Calculated properties

compound & space group & case & method & remark & result & expt. \\
\hline
ZnCdSSe & Cm & at 1.5 GPa & r²SCAN & - & volume 23 Å³/atom & - \\
scandium cobalt zinc germanide (ScCo$_{2}$ZnGe$_{2}$) & P$\bar{3}$m1 & - & LDA & - & energy of formation -0.5 eV/atom & - \\
NbW$_{2}$Mo$_{9}$ intermetallic & Immm & (010) biaxial strain, ε = +1.5% & r²SCAN & - & volume 16 Å³/atom & - \\
K2ScInO4 & P2/m & - & r2SCAN+D3(BJ) & - & lowest optical phonon at the zone centre (negative if imaginary) 117.0 cm⁻¹; mean electronic relative permittivity 3.596; long-wavelength refractive index (mean over directions) 1.896 & - \\
magnesium gallium hafnium oxide (MgGa$_{2}$HfO$_{6}$) & R3 & - & GGA-PBEsol & - & shear modulus (Hill average) 76.68 GPa; Young's modulus (Hill average) 201.4 GPa; elastic constant C11 317.6 GPa; elastic constant C12 157.4 GPa; elastic constant C13 107.3 GPa & - \\
VRh intermetallic & Pmma & keeping the CrRh lattice & GGA-PBEsol & - & density of states within about 0.2 eV of the Fermi level 1.253 states/eV per atom; mean Fermi velocity 3.062 10⁵ m/s & - \\
ordered Sr$_{0.5}$Ca$_{0.5}$BiO$_{3}$ & R3 & (10$\bar{1}$0) biaxial strain, ε = -2.25% & GGA-PBEsol & - & volume 15 Å³/atom & - \\
CsLiTeBrCl$_{5}$ & P1 & - & TASK & doubtful & mean electron mass 4.65 m_e & - \\
BeMg$_{3}$Se$_{2}$Te$_{2}$ & Pmm2 & - & HSE12s & - & volume 27 Å³/atom & - \\
CsLiSeO$_{4}$ & F$\bar{4}$3m & - & r2SCANh & - & theoretical band gap 5.9 eV & - \\
vanadium zirconium titanium nitride (VZr$_{3}$Ti$_{2}$N$_{6}$) & P$\bar{3}$m1 & - & r²SCAN & - & density 6.557 g/cm³; mean distance to the nearest neighbour 2.174 Å; lattice constant a 3.125 Å; lattice constant c 15.10 Å; mean distance from the V site to its 6 nearest neighbours 2.134 Å & - \\
LiAg2La3O6 & C2/m & - & MACE-MPA-0 (machine-learned potential) & - & lowest optical phonon at the zone centre (negative if imaginary) 58.14 cm⁻¹ & - \\
indium oxide (In$_{2}$O$_{3}$) & Pbcn & biaxially strained by +3% in the (010) plane, cell otherwise fixed & GGA-PBEsol & without LO-TO splitting & top optical phonon 543 cm-1 & In2O3 (Ia-3): highest zone-centre phonon 636 cm⁻¹ (at 10 K, by Raman spectroscopy, on a single crystal) \\
CuAgB$_{2}$S$_{2}$Se$_{2}$ & C2 & - & r2SCAN+D4 & doubtful & mean electron mass 0.52 m_e & - \\
gallium germanium telluride (GaGeTe) & C2/m & under uniaxial strain of +1.5% in the [100] direction & PBE0-1/3 & - & theoretical band gap 1.6 eV & - \\
barium hafnium oxide (Ba$_{4}$Hf$_{3}$O$_{10}$) & I4/mmm & - & GGA-PBEsol & doubtful: two programs disagree under PBEsol & static permittivity 39 & - \\
lutetium platinum boride (LuPt$_{3}$B) & P4mm & - & r²SCAN & - & volume 15 Å³/atom & - \\
ZrNb3C4 & I4/mmm & - & r2SCAN+D3(BJ)-ATM & - & theoretical band gap 0.0 eV & - \\
V4PdZn & P4/mmm & - & HSE & - & energy of formation -0.1 eV/atom & - \\
Fe4Pt5 & I4/mmm & - & EAM (force field) & without LO-TO splitting & top optical phonon 279 cm-1 & - \\
Ga4P2AsSb & P3m1 & -2% uniaxial strain along [1-100] & SG4 & - & volume 22 Å³/atom & - \\
ordered Mg$_{0.2}$Cd$_{0.8}$Te$_{0.2}$S$_{0.8}$ & Imm2 & - & PET-OMat-S (machine-learned potential) & - & bulk modulus 49 GPa & - \\
rock-salt lead selenide & Fm$\bar{3}$m & under uniaxial strain of -3.6% in the [111] direction & r²SCAN & - & volume 29 Å³/atom & unstrained PbSe (Fm-3m): volume 28.45 Å³/atom (120 K, diffraction) \\
nickel germanide (Ni$_{3}$Ge) & I4/mmm & - & GGA-PBEsol & - & volume 11 Å³/atom & - \\